First-principles data

When undoped B3Si (Imma) is measured, the band gap is 2.0 eV (diffuse reflectance). Calculations on a Ge_B center (site 4 of 4) in B3Si [Imma, no. 74] (1 in 24) with r2SCAN yield a computed max. energy gap near EF of 1.089 eV and a computed E_gap (HOMO-LUMO) of 0.000 eV.
With v2-sregTM, we obtain for Al3NP2 [P63mc] a computed max. energy gap near EF of 0.390 eV and a computed E_gap (HOMO-LUMO) of 0.390 eV.
Calculations on a Cu_Nb⁰ center in NbCu3S2Te2 [Cmm2, no. 35] (32-atom cell) with PBEsol yield a computed max. energy gap near EF of 0.729 eV and a computed E_gap (HOMO-LUMO) of 0.000 eV.
When undoped AlN (2H, P63mc) is measured, the band gap is 6.2 eV (direct). With RS-DDH, we obtain for an As_N center (site 2 of 5) in AlN (aluminium nitride) [R3m, no. 160] (1 in 35) a computed max. energy gap near EF of 4.656 eV and a computed E_gap (HOMO-LUMO) of 4.656 eV.